Computed values

Compound & Space group & Case & Method & Remark & Result & experimental value \\
\hline
Mo$_2$S$_6$Se$_4$Sn$_3$ & P3m1, no. 156 & same cell size and shape as V$_2$Sn$_3$S$_6$Se$_4$ & hybrid DFT (HSE06) & - & calculated energy gap 0.00 eV & - \\
MnB & I41/amd & - & DFT (r2SCAN) & - & total magnetic moment per atom 1.09 μ_B/atom & MnB (Pnma): saturation moment per atom 0.96 μB \\
BaNiTe2O8 & R-3 & - & DFT (PBEsol) & - & absorption edge at α = 10 μm⁻¹ 1.371 eV; reflectance (589 nm) 15.78 %; refractive index at a wavelength of 589 nm 2.215; Im(ñ) at 589 nm 0.429; refractive index at a wavelength of 193 nm 2.115; Im(ñ) at 193 nm 0.683 & - \\
Se$_8$VW$_3$ & P-6m2, no. 187 & biaxially strained by +0.8% in the (10-10) plane & HSE06+D3(BJ) & - & highest spin magnetic moment among all atomic sites 1.275 μB & - \\
AsS$_2$ & Pa-3, no. 205 & - & rev-vdW-DF2 & - & formation enthalpy 0.08 eV per atom & - \\
As$_3$La$_6$P$_2$Sb & Cm, no. 8 & - & DFT (PBEsol) & - & formation enthalpy -1.48 eV per atom & - \\
kyanite (Al2SiO5) & P-1 & - & PET-OMAD-S (machine-learned potential) & - & volume 9.3 A^3/atom & volume 9.19 Å³/atom (diffraction) \\
NiWAs2 & P63/mmc & - & DFT (PBEsol) & - & bulk modulus 182 GPa & - \\
Pt$_2$S$_3$Se$_3$Ta & Cm, no. 8 & biaxially strained by +1.2% in the (100) plane & r2SCAN+D3(BJ) & - & calculated energy gap 0.00 eV & - \\
rosiaite-type O$_6$PbSb$_2$ & - & at 5 GPa & MS2 & - & calculated energy gap 2.03 eV & O6PbSb2 (P-31m): optical gap 3.54 eV (taking the edge as indirect, at an unstated temperature, by diffuse reflectance, on a powder) \\
N-Nb$_2$O$_5$ & C2/m, no. 12 & under biaxial strain of -3.6% in the (001) plane, other dimensions fixed & DFT (LDA) & - & calculated energy gap 1.94 eV & unstrained Nb2O5 (phase not stated): band gap 3.4 eV (approximate) \\
InO & Immm, no. 71 & - & r2SCAN-L & - & volume 18.5 A^3/atom & - \\
B$_2$Cr$_2$Pt & Immm, no. 71 & - & DFT (r2SCAN) & not the ground state; doubtful & DOS within ~0.2 eV of E$_F$ 0.652 states/eV per atom & - \\
Bi$_2$SSe$_2$ & R3m, no. 160 & - & SevenNet-l3i5+D3(BJ) (machine-learned potential) & - & bulk modulus 34 GPa & - \\
CaCl$_2$I$_2$Rb$_2$ & I4/mmm, no. 139 & - & hybrid DFT (HSE06) & - & calculated lowest direct bandgap 5.234 eV & - \\
C$_4$CrTi$_3$ & Cmmm, no. 65 & - & MACE-MPA-0 (machine-learned potential) & - & bulk modulus 272 GPa & - \\
W2SnS6 & P3m1 & -3% biaxial strain in the (0001) plane, other dimensions held & vdW-DF2 & - & DOS within ~0.2 eV of E$_F$ 0.118 states/eV per atom & - \\
SSe$_2$TeZn$_4$ & C222, no. 21 & - & DFT (PBEsol) & - & directionally averaged hole effective mass (harmonic mean) 0.256 m₀ & - \\
AgCo$_4$Cu & Amm2, no. 38 & - & PET-OMat-S (machine-learned potential) & - & volume 12.2 A^3/atom & - \\
AgHS & Aem2, no. 39 & - & PBEsol+D3(BJ) & - & average electron effective mass 0.45 m₀ & - \\
Cu$_4$GeMg$_2$S$_6$Se$_2$Si & Cm, no. 8 & - & hybrid DFT (HSE06) & - & calculated energy gap 2.07 eV & - \\
LaNdBiO2 & P4/mmm & - & HSE03 & - & calculated energy gap 0.00 eV & - \\
AsBa$_4$NiO$_8$ & Cmmm, no. 65 & - & SevenNet-0 (machine-learned potential) & - & min. optical phonon freq. at Γ (imag. as negative) 81.01 cm⁻¹ & - \\
CFe$_2$Ga & P-6m2, no. 187 & biaxially strained by -2% in the (10-10) plane & DFT (PBEsol) & - & volume 10.1 A^3/atom & - \\
GeIn$_4$Se$_8$Sn & R3m, no. 160 & - & AM05 & - & DOS within ~0.4 eV of E$_F$ 0.274 states/eV per atom & - \\
Ag$_5$AsSc & P4/mmm, no. 123 & under biaxial strain of +2% in the (001) plane, other dimensions fixed & DFT (r2SCAN) & - & DOS within ~0.2 eV of E$_F$ 0.502 states/eV per atom; strain energy E$_s$ 7.998 meV/atom; mean in-plane stress (negative in compression) 3.161 GPa & - \\
MnFe2SiGe & Pmm2 & - & DFT (r2SCAN) & - & formation enthalpy -0.10 eV per atom & - \\
TiSHCl & R3m & -0.8% biaxial strain in the (0001) plane & rVV10 & - & directionally averaged hole effective mass (harmonic mean) 1.149 m₀; strain energy E$_s$ 1.355 meV/atom; mean in-plane stress (negative in compression) -1.834 GPa & - \\
CTa$_2$Zr & Cmmm, no. 65 & - & SG4 & - & DOS within ~0.2 eV of E$_F$ 0.486 states/eV per atom; average Fermi velocity 3.725 10⁵ m/s & - \\
CrF$_6$Tl & R-3, no. 148 & biaxially strained by +0.75% in the (0001) plane & DFT (PBEsol) & - & highest spin magnetic moment among all atomic sites 2.707 μB; MAE per atom (> 0 for easy axis) -0.003 meV/atom; MAE per unit volume (positive for easy-axis anisotropy) -0.040 MJ/m³; μ$_{orb}$ of the most magnetic element -0.044 μB; strain energy E$_s$ -0.193 meV/atom; mean in-plane stress (negative in compression) 0.226 GPa & - \\
Fe2PdNi5 & Pbam & - & EAM (force field) & - & min. optical phonon freq. at Γ (imag. as negative) 50.69 cm⁻¹ & - \\
IrAl8 & I4/mmm & -0.75% biaxial strain in the (110) plane & DFT (r2SCAN) & - & out-of-plane strain ε$_⊥$ for the (110) orientation 0.576 % & - \\